Calculated properties

compound & space group & case & method & remark & result & expt. \\
\hline
monoclinic ScHf$_2$Co$_4$Si$_4$ & C2/m, #12 & neutral Hf-on-Co antisite (Hf$_{\mathrm{Co}}$), 33-site supercell & DFT-PBEsol & doubtful: it relaxed to a cell whose proportions differ from the given one's by over 8% & electronic density of states near the Fermi level (within about 0.4 eV) 0.570 states/eV per atom & - \\
monoclinic Cu$_6$Zn$_5$Ge & P2/m, #10 & neutral N in an interstitial position (N$_{\mathrm{i}}$), 24-site supercell & OFR2 & - & electronic density of states near the Fermi level (within about 0.4 eV) 0.252 states/eV per atom & - \\
monoclinic Sb$_3$AsTe$_3$ & C2/m, #12 & - & HSE06+D3(BJ) & - & electronic density of states near the Fermi level (within about 0.4 eV) 0.123 states/eV per atom & - \\
trigonal Cr$_2$NbMoN$_4$ & P3m1, #156 & C-for-N substitution (C$_{\mathrm{N}}$) (next to 3 Cr and 3 Nb), on 1 of 16 sublattice sites & DFT-PBEsol & - & electronic density of states near the Fermi level (within about 0.4 eV) 0.500 states/eV per atom & - \\
orthorhombic Ti$_2$V$_{10}$Cr$_3$Mo & Pmmm, #47 & - & DFT-r2SCAN & - & electronic density of states near the Fermi level (within about 0.4 eV) 1.410 states/eV per atom; formation energy referenced to the I4/mmm phases of TiV$_5$Mo$_2$ and TiV$_5$Cr$_2$ 2.357 meV per atom & - \\
D019 WIr3 & P63/mmc & V substituting for W, 1 in 6 & DFT-HSE06 & - & electronic density of states near the Fermi level (within about 0.4 eV) 0.418 states/eV per atom & - \\
D019 Mn$_3$Ga & P6$_3$/mmc, #194 & Fe-for-Ga substitution (Fe$_{\mathrm{Ga}}$), on 1 of 6 sublattice sites & DFT-PBEsol & not the ground state; doubtful: the cells may be in different spin or electronic states, so their differences needn't come from the stated change & electronic density of states near the Fermi level (within about 0.4 eV) 1.205 states/eV per atom; spin polarization P close to the Fermi level 2.91 %; total magnetic moment per cell 3.95 μB; maximum atom-resolved spin moment 1.819 μB & - \\
Nb2TiMoC4 & I-4m2 & neutral Ti-on-Nb antisite (site 2 of 2), 32-atom cell & DFT-HSE06 & - & electronic density of states near the Fermi level (within about 0.4 eV) 0.329 states/eV per atom & - \\
r-TiAl$_2$ & - & Mg-for-Ti substitution (Mg$_{\mathrm{Ti}}$), 5% Mg substitution & DFT-PBEsol & - & electronic density of states near the Fermi level (within about 0.4 eV) 0.456 states/eV per atom & - \\
cubic MgTiFe$_4$ & F-43m, #216 & Zn-for-Mg substitution (Zn$_{\mathrm{Mg}}$), on 1 of 4 sublattice sites & DFT-r2SCAN & doubtful & electronic density of states near the Fermi level (within about 0.4 eV) 0.779 states/eV per atom; spin polarization P close to the Fermi level -47.50 %; total magnetic moment per cell 30.23 μB; maximum atom-resolved spin moment 2.518 μB & - \\
Pd4CuIn & C2/m & - & DFT (LDA) & - & electronic density of states near the Fermi level (within about 0.4 eV) 0.571 states/eV per atom & - \\
tetragonal Sr$_2$ZnGa$_3$Al$_4$ & P-4m2, #115 & Cd-for-Ga substitution (Cd$_{\mathrm{Ga}}$) (4-fold site), on 1 of 12 sublattice sites & DFT-r2SCAN & - & electronic density of states near the Fermi level (within about 0.4 eV) 0.241 states/eV per atom & - \\
rhombohedral WRu$_3$Ge$_4$ & R3, #146 & - & HISS & - & electronic density of states near the Fermi level (within about 0.4 eV) 0.378 states/eV per atom & - \\
LaYAl2 & P4/mmm & - & N12 & - & electronic density of states near the Fermi level (within about 0.4 eV) 0.583 states/eV per atom & - \\
La2Au & Pnma & Ni substituting for Au, 1 in 8 & r2SCAN+rVV10 & - & electronic density of states near the Fermi level (within about 0.4 eV) 0.893 states/eV per atom & - \\
rhombohedral Co$_4$NiCu$_2$ & R3m, #160 & - & EV93 & - & electronic density of states near the Fermi level (within about 0.4 eV) 0.943 states/eV per atom; spin polarization P close to the Fermi level -67.53 %; maximum atom-resolved spin moment 1.717 μB & - \\
rhombohedral Ca$_3$Co$_2$O$_6$ & R-3c, #167 & - & DFT-PBEsol & - & electronic density of states near the Fermi level (within about 0.4 eV) 0.465 states/eV per atom; spin polarization P close to the Fermi level -65.28 %; maximum atom-resolved spin moment 2.708 μB & ordered moment 5.25 μB (trigonal, single crystal, for Co, magnetometry) \\
NiB & Cmcm & O substituting for B, 1 in 12 & DFT-HSE06 & - & electronic density of states near the Fermi level (within about 0.4 eV) 0.219 states/eV per atom & - \\
monoclinic Ti$_3$Bi & C2, #5 & - & DFT-r2SCAN & - & electronic density of states near the Fermi level (within about 0.4 eV) 0.977 states/eV per atom & - \\
cubic InAu & Pm-3m, #221 & - & DFT-r2SCAN & - & electronic density of states near the Fermi level (within about 0.4 eV) 0.382 states/eV per atom; enthalpy of mixing ΔH$_{mix}$ with respect to pure Im-3m gold and Im-3m indium -134.5 meV per atom & - \\
orthorhombic FeCo$_2$PtNi$_4$ & Pmmm, #47 & - & DFT-PBEsol & - & electronic density of states near the Fermi level (within about 0.4 eV) 1.122 states/eV per atom; spin polarization P close to the Fermi level -54.75 %; maximum atom-resolved spin moment 2.716 μB & - \\
rhombohedral V$_3$Fe$_3$Al$_2$ & R3m, #160 & neutral Fe vacancy defect (Va$_{\mathrm{Fe}}$) (site 3 of 3), 32-site supercell & DFT-PBEsol & - & electronic density of states near the Fermi level (within about 0.4 eV) 0.772 states/eV per atom; spin polarization P close to the Fermi level -5.60 %; total magnetic moment per cell 10.07 μB; maximum atom-resolved spin moment 1.403 μB & - \\
NbWSi3C5 & P3m1 & - & DFT-r2SCAN & - & electronic density of states near the Fermi level (within about 0.4 eV) 0.282 states/eV per atom & - \\
orthorhombic YCo$_2$Ge$_2$ & Cmme, #67 & Al-for-Co substitution (Al$_{\mathrm{Co}}$) (5-fold site), on 1 of 12 sublattice sites & HISS & - & electronic density of states near the Fermi level (within about 0.4 eV) 0.347 states/eV per atom & - \\
orthorhombic Ta$_4$ScV$_7$ & C222$_1$, #20 & intermediate defect pair & TPSS & doubtful: the average over energy may be far from the value at the Fermi level itself, and can even change the other way & electronic density of states near the Fermi level (within about 0.4 eV) 1.238 states/eV per atom & - \\
tetragonal MgYSn$_2$ & I4/mmm, #139 & neutral Mg-on-Sn antisite (Mg$_{\mathrm{Sn}}$), 36-site supercell & DFT-PBEsol & - & electronic density of states near the Fermi level (within about 0.4 eV) 0.494 states/eV per atom & - \\
tetragonal KLaFe$_2$O$_6$ & P4/mmm, #123 & - & MS1 & - & electronic density of states near the Fermi level (within about 0.4 eV) 0.233 states/eV per atom; maximum atom-resolved spin moment 3.246 μB & - \\
tetragonal Ca$_8$BiSb$_5$ & I-4, #82 & Sn-for-Sb substitution (Sn$_{\mathrm{Sb}}$) (site 1 of 2), on 1 of 10 sublattice sites & DFT-r2SCAN & - & electronic density of states near the Fermi level (within about 0.4 eV) 0.498 states/eV per atom & - \\
L12 Fe$_3$Ga & Pm-3m, #221 & Bi-for-Ga substitution (Bi$_{\mathrm{Ga}}$), on 1 of 8 sublattice sites & r2SCAN+rVV10 & - & electronic density of states near the Fermi level (within about 0.4 eV) 0.446 states/eV per atom; spin polarization P close to the Fermi level -30.92 %; total magnetic moment per cell 59.4 μB; maximum atom-resolved spin moment 2.640 μB & - \\
CrFeIr2 & Pmm2 & W substituting for Cr, 1 in 8 & DFT-PBEsol & doubtful & electronic density of states near the Fermi level (within about 0.4 eV) 0.879 states/eV per atom; spin polarization P close to the Fermi level 2.04 %; total magnetic moment per cell 1.848 μB; maximum atom-resolved spin moment 1.514 μB & - \\
T′-lanthanum copper oxide & I4/mmm, #139 & Pd-for-Cu substitution (Pd$_{\mathrm{Cu}}$), on 1 of 5 sublattice sites & optB88-vdW & - & electronic density of states near the Fermi level (within about 0.4 eV) 0.399 states/eV per atom & - \\
rhombohedral PtNiPb$_2$O$_6$ & R3, #146 & vanadium-for-Pb substitution (site 2 of 2), on 1 of 6 sublattice sites & DFT-PBEsol & not the ground state; doubtful: two programs disagree under PBEsol & electronic density of states near the Fermi level (within about 0.4 eV) 0.400 states/eV per atom; spin polarization P close to the Fermi level -17.27 %; total magnetic moment per cell 4.396 μB; maximum atom-resolved spin moment 1.404 μB & - \\